DFT results

[GW (G₀W₀@LDA)] ordered MgSe0.5S0.5 [P4/mmm]: computed smallest direct gap = 3.559 eV
[PBE] orthorhombic PbCl2, +3.6% (010) biaxial strain, out-of-plane dimension fixed: computed band gap = 3.56 eV [measured: unstrained PbCl2 (orthorhombic, Pnma): band gap = 4.86 eV (5 K, from n=1 and n=2 excitons, assumed hydrogenic, exciton series)]
[PBE] Pb2ZrTiO6 [P4mm], +1% uniaxial strain along [100] (remark: doubtful): hole effective mass (harmonic mean over directions) = 0.566 mₑ
[PBE+D3] InAsS4, sheet, +4% biaxial strain in its plane: computed band gap = 0.00 eV
[PBEsol] MgH2SO5 [C2/c]: computed smallest direct gap = 5.654 eV
[r2SCAN] fluorite-type PtAl2: formation energy = -0.98 eV/atom [measured: formation enthalpy = -252 kJ/mol (quoted from the de Boer and Pretorius compilations)]
[PBE] BaSrHf2O6 [P4/mmm], biaxially strained by +1.6% in the (001) plane: V/N = 14.8 A^3/atom
[PBE] BiRuFe2O6 [R3]: density of states within about 0.2 eV of the Fermi energy = 0.500 states/eV per atom, near-EF spin polarization = -90.92 %, maximum site-projected spin moment = 3.678 μ_B
[r2SCAN] ordered Sn0.4375Si0.5625 [P3m1]: density of states within about 0.4 eV of the Fermi energy = 0.245 states/eV per atom
[PBE] Al4P3N [P-43m]: C44 = 72.08 GPa, Poisson's ratio νH in the Hill approximation = 0.261, Vickers hardness HV from an empirical formula = 8.520 GPa, aggregate compressional wave velocity VP = 8.318 km/s, speed of sound (shear waves, polycrystal) = 4.733 km/s, Debye temperature (elastic) = 601.0 K
[PBE] rock-salt BaSe [Fm-3m], +2.4% biaxial strain in the (001) plane, other dimensions held: computed smallest direct gap = 2.244 eV [measured: unstrained BaSe (NaCl structure, Fm-3m): smallest direct gap = 3.66 eV (2 K, at X)]
[PBEsol] ScGaInAlO6 [Cm], under uniaxial strain of +0.8% in the [010] direction (remark: doubtful): hole effective mass (harmonic mean over directions) = 1.937 mₑ
[HSE06@PBE] Y2TaNbO8 [P2], P = 12 GPa: computed smallest direct gap = 5.852 eV
[SevenNet-0 (machine-learned potential)] Ti4CN [P2/c]: formation energy = -1.04 eV/atom
[PET-MAD-S 1.6+D3(BJ) (machine-learned potential)] InTe [P6_3/mmc]: min. optical phonon freq. at Γ (imag. as negative) = 16.17 cm-1
[HSE06@PBE] ordered Ge0.25Si0.75 [P-4m2], biaxially strained by +1% in the (100) plane: computed smallest direct gap = 1.127 eV